Q: What does PBE give for tetragonal strontium barium zirconium oxide (SrBaZr2O6) (No. 121)?
A: The cell volume per atom is 14.6 A^3/atom.

Task: estimate the PBEsol result for monoclinic lead cadmium selenide (Pb5CdSe6) (No. 12) (remark: doubtful).
Answer: electron band mass 0.17 m_e

Q: What does PBE give for trigonal Hf3CN2 (No. 164) (ε_biax = -0.8% in the (0001) plane)?
A: The average DOS within approximately ±0.2 eV of the Fermi level is 0.269 states/eV per atom, the energy difference ΔE with respect to the unstrained lattice is 2.787 meV atom⁻¹ and the average of the two in-plane principal stresses (tension taken as positive) is -4.314 GPa.

Task: estimate the PBE result for MgGe3Zn2O6 (P3m1).
Answer: calculated lowest direct band-gap energy E_dir 0.478 eV

Q: What does optB88-vdW give for monoclinic magnesium aluminum boride (MgAl3B8) (No. 12) (remark: doubtful)?
A: The average DOS within approximately ±0.4 eV of the Fermi level is 0.107 states/eV per atom.

Task: estimate the HSE03 result for orthorhombic strontium titanium oxide (SrTiO3) (No. 74) (using the SrSnO3 cell parameters).
Answer: calculated lowest direct band-gap energy E_dir 2.757 eV
In the lab, unstrained SrTiO3 (perovskite, Pm-3m) shows a smallest direct gap of 3.75 eV (ellipsometry).

Task: estimate the HSE06 result for a sheet of ordered Hf0.5Ti0.5Se3 (remark: doubtful).
Answer: valence band maximum below the vacuum level 5.45 eV

Task: estimate the PBEsol result for epsilon-TiH2 (No. 139) (ε_biax = +1% in the (110) plane).
Answer: average DOS within approximately ±0.2 eV of the Fermi level 0.412 states/eV per atom, mean Fermi speed 2.258 10⁵ m/s, energy difference ΔE with respect to the unstrained lattice 0.357 meV atom⁻¹ and average of the two in-plane principal stresses (tension taken as positive) 0.496 GPa